First-principles data

Compound, Space group, System, Theory, Remark, Result, experiment
BaSnCl₆, P6₃/m, -, r2SCAN+rVV10, -, computed band gap 3.13 eV, -
CrSBr, I41md, -, DFT (PBE), -, net magnetic moment 1.00 μB per atom, "CrSBr (orthorhombic layered van der Waals, Pmmn): saturation moment per atom 0.9167 μB (single crystal, in a saturating field, magnetization)"
RbInSn₂Se₆, P1, -, hybrid DFT (HSE06), -, computed least direct gap 2.09 eV, -
tetrapalladium sulfide, I4₁/amd, -, r2SCAN+rVV10, -, computed band gap 0.00 eV, -
Cs₂Mg(TeO₃)₂, C2, -, DD-r2SCANH with spin-orbit coupling, -, computed band gap 6.40 eV, -
LuBiSe₃, R3m, -, vdW-DF3-opt2, -, net magnetic moment 0.00 μB per atom, -
Cs2MnF4, I4/mmm, -, r2SCAN+U fit to orders, -, magnon bandwidth by the fit to orders 7 meV; Curie-Weiss temperature by the fit to orders -69 K; magnon speed by the fit to orders 3.2 km/s; mean-field Néel temperature by the fit to orders 67 K, -
Ti₂ZnB₂, P4/mbm, -, DFT (r2SCAN), -, net magnetic moment 0.00 μB per atom, -
Eu₂TeI₂, P3̄m1, -, r2SCAN+rVV10, -, largest atomic moment 6.91 μB; magnetisation 0.82 T; lead of parallel spins over the best other order 0.0 meV per magnetic atom, -
CsTlF₃, Fm3̄m, -, DFT (r2SCAN), -, volume 21.9 Å³ per atom, -
NpIr2Ge2, I4/mmm, -, DFT (r2SCAN), the magnetic order is undecided, net magnetic moment 0.00 μB per atom, -
SrCo₁₂B₆, R3̄m, "double counting: fixed, kelvin: 600", "PBEsol+DMFT at 600 K with a fixed double counting, paramagnetic", -, "paramagnet's gap by DMFT 0.0 eV; mass enhancement by DMFT 1.7; electronic heat capacity coefficient γ by DMFT, per formula unit 120.8 mJ/(mol K²); paramagnet's largest lasting local moment along one axis by DMFT 0.4 μB; largest instantaneous local moment along one axis by DMFT 1.50 μB", -